DFT-HSE06 gives Fr2BaPbF6 (R3) a volume of 24.5 Å³ per atom.
DFT-PBEsol predicts that hexagonal CdTe (-1% [0001] uniaxial strain) has a volume of 34.1 Å³ per atom. Experiment gives unstrained CdTe (F-43m) a volume of 34.01 Å³/atom (diffraction).
MEAM (force field) predicts that MnNi7 (Fm-3m) (-2.25% biaxial strain in the (001) plane) has a volume of 10.9 Å³ per atom.
optB88-vdW predicts that InB3Sb2As2 (Amm2) has a volume of 20.0 Å³ per atom.
DFT-r2SCAN predicts that Hg7Se6Te (R3m) has a volume of 30.4 Å³ per atom.
DFT-PBEsol predicts that AuHf3SnZr3 (R3, #146) has a volume of 20.5 Å³ per atom.
DFT-PBEsol gives BaSb2Al2O7 (R32) a volume of 17.1 Å³ per atom.
DFT-HSE06 predicts that HLiSe (Cc, #9) (+0.8% [001] uniaxial strain) has a volume of 18.4 Å³ per atom.